First-principles data

Calculations on Ge4SnSe2Te3 in R-3m with r2SCAN yield a ρ_calc of 6.116 g/cm3, an average nearest-neighbor distance ⟨d_NN⟩ of 2.931 Å, a lattice constant a of 4.181 Å, a cell length c of 51.11 Å and an average of the 6 shortest interatomic distances from the Ge site of 2.948 Å.
With r2SCAN, we obtain for W5TiNi2 in P-4m2 a calculated band gap E_g of 0.00 eV.
With optPBE-vdW, we obtain for trigonal ordered Ga₀.₅Al₀.₅P₀.₆₂₅As₀.₃₇₅ in P3m1, #156 a calculated band gap E_g of 0.95 eV.
With PBEsol+DMFT, we obtain for ScNb4Fe5 in P4/mmm a largest lasting magnetic moment of any d shell in the paramagnetic regime of 0.972 μB, a max. d-shell μ_inst of 1.912 μB and a quasiparticle mass enhancement of 2.086.
Calculations on Ti2TaVGe2 in Immm with HSE06 yield a cell volume per atom of 15.8 Å3/atom.
Calculations on Nb2Co3Zn2 in R-3m (no spin) with PBEsol yield a lattice constant a of 4.172 Å, a cell length c of 19.00 Å, a ρ_calc of 8.580 g/cm3 and an average nearest-neighbor distance ⟨d_NN⟩ of 2.436 Å.
With r2SCAN+D3(BJ), we obtain for δ-Sb₂Te (strained +4.5% in shear between [112̄0] and [11̄00]) a D(E) averaged from about 0.2 eV below to about 0.2 eV above E_F of 0.091 states/eV per atom, a strain energy of 5.956 meV per atom and a τ_shear of 1.318 GPa.
With OFR2, we obtain for orthorhombic ZnPdNiLa₂ in Imm2, #44 (remark: doubtful: it includes the strain energy of another functional's geometry) a formation energy of -0.52 eV atom⁻¹.
With LDA, we obtain for tetragonal Ga₂Pd₂U in I4/mmm, #139 a net magnetic moment μ of 0.00 μB/atom.
Calculations on cubic perovskite SnSrO₃ (+1.5% equibiaxial strain in (111)) with CHGNet 0.3.0 (machine-learned potential) yield a cell volume per atom of 14.1 Å3/atom. Experiment gives unstrained SnSrO3 (Pnma) a volume of 13.13 Å³/atom (diffraction).
With LMBJ, we obtain for CO₂-III an electron band mass of 2.60 m₀.
Calculations on tetragonal PtTa₈ in I4/mmm, #139 with r2SCAN+D3(BJ)-ATM yield a D(E) averaged from about 0.2 eV below to about 0.2 eV above E_F of 0.664 states/eV per atom.